First-principles data

| crystal | symmetry | case | observed | method | remark | result |
|---|---|---|---|---|---|---|
| Tb7MnBr12 | R-3 | - | - | r2SCAN+rVV10 | - | volume 30.7 Å^3/atom |
| Ba4Sr4Ca4H5F19 | P-42m | sodium at the calcium position (NaCa) | - | derived from HSE06, and from the study of a defect (r2SCAN, against HSE06's band edges) | - | distance from the dopant's acceptor transition level to the nearer of the VBM and CBM 2.02 eV |
| NaMg3Pt2Ga2 | P3m1 | - | - | r2SCAN | - | ΔHf -0.59 eV per atom |
| BaFe4B4 | P42/n | - | - | PBEsol | - | largest local moment 0.79 μB; net magnetization 0.00 T; absolute spin polarisation at the Fermi level 0.00 %; E(lowest non-FM order) − E(FM) -6 meV per magnetic atom |
| fcc Fe | Fm-3m | - | ordered moment = 0.7 μB (γ (fcc), for Fe, approximate, metastable γ-Fe at low temperature); Fe (fcc, Fm-3m): saturation moment per atom = 2.5 μB (film, metastable fcc, epitaxial, high-spin, lattice constant 3.65 A) | r2SCAN | - | largest local moment 2.93 μB; net magnetization 2.70 T; absolute spin polarisation at the Fermi level 65 %; E(lowest non-FM order) − E(FM) 296 meV per magnetic atom |
| Ti9Pt2C8 | R-3m | - | - | r2SCAN | - | modulus of rigidity 127 GPa; elastic modulus (E) 324 GPa |
| Cs2AgVSe4 | Fddd | - | - | DD-RSH-CAM with spin-orbit coupling | - | calculated band gap 2.43 eV |
| SrBe3O4 | P6322 | (0001) surface | - | r2SCAN | - | specific surface energy 0.96 J/m2 |
| Y2ThPt | Pnma | - | - | r2SCAN | - | volume 28.9 Å^3/atom |
| Sr2CeZrO6 | P21/c | - | - | r2SCAN | - | volume 14.9 Å^3/atom |
| NaGdI4 | P2/m | - | - | an estimate of Ce³⁺'s light (PBEsol ΔSCF and a learned potential's force constants) | - | estimated ΔE_Stokes(Ce³⁺) 0.21 eV; estimated spectral width of each of the two luminescence bands of trivalent cerium at 300 K 177 meV |
| SrZr4Al2C3 | P-3m1 | (0001) surface | - | r2SCAN | - | vacuum work function 2.89 eV |
| NaNi2Ge2 (103) surface | I4/mmm | spin polarisation off | - | r2SCAN | - | vacuum work function 4.11 eV |
| BaThCuZnSi2 | P21/m | - | - | r2SCAN | - | ρ_calc 6.61 g/cm3; decomposition energy (negative if stable) 67 meV atom⁻¹; cohesive energy 4.29 eV per atom; N(EF) 0.47 per eV per atom |
| CrNbMo2O10 | Pmn21 | - | - | r2SCAN+U | - | volume 17.0 Å^3/atom |
| La2MgSiO6 | R-3 | - | - | r2SCAN+U | - | volume 11.1 Å^3/atom |
| LuIn3O6 | P-3 | - | - | r2SCAN | - | magnetization M 0.00 μB/atom |
| Zr2Fe2GeSi | P-6 | - | - | r2SCAN, by a search for non-collinear orders | - | total magnetic moment allowing for noncollinear order 0.00 μB per formula unit |
| LaSiC6 | Pmmn | - | - | r2SCAN+D4 | - | volume 12.2 Å^3/atom |
| Sr3WO6 | P21/c | - | - | HSE06 | - | calculated minimum direct band gap 4.74 eV; calculated band gap with SOC 4.50 eV |
| Rh2CuGa4 | R3m | spin polarisation off | - | r2SCAN | - | ΔHf -0.47 eV per atom |
| BiInF6 | Pmc21 | - | - | r2SCAN+rVV10 | - | ΔHf -2.73 eV per atom |
| Rb10LaIr9O30 | R-3m | - | - | r2SCAN | - | bulk modulus 52 GPa |
| ZrPt2Sn3 | P-4m2 | - | - | r2SCAN+rVV10 | - | modulus of rigidity 44 GPa; elastic modulus (E) 118 GPa |
| BaHf2Al20 | Fd-3m | - | - | r2SCAN | - | magnetization M 0.00 μB/atom |
| ThWCoSi2 | Cccm | - | - | r2SCAN | - | ΔHf -0.48 eV per atom |
| NiIr7 (111) surface | Fm-3m | - | - | r2SCAN | - | specific surface energy 2.45 J/m2 |
| CuPt-ordered In0.5Ga0.5P | - | carriers: electrons | - | a model fitted to full electron-phonon transport (PBEsol, on bands fitted to HSE06's) | - | maximum n-type power factor (direction-averaged, from a model fitted to full matrix elements) 15 μW/(cm K²) |
| ThPtIn | P-62m | - | - | r2SCAN | - | bulk modulus 124 GPa |
| Mg5Ni3Ta4O18 | P3 | - | - | r2SCAN+U | the magnetic order is undecided | largest local moment 1.71 μB; net magnetization 0.07 T; E(lowest non-FM order) − E(FM) -1 meV per magnetic atom |
| Na3OCl | Pm-3m | - | - | an optimally tuned hybrid | - | calculated band gap 5.17 eV |
| DyTaO4 (010) surface | P2/c | - | - | r2SCAN | 4f levels left out | ionization potential 7.88 eV |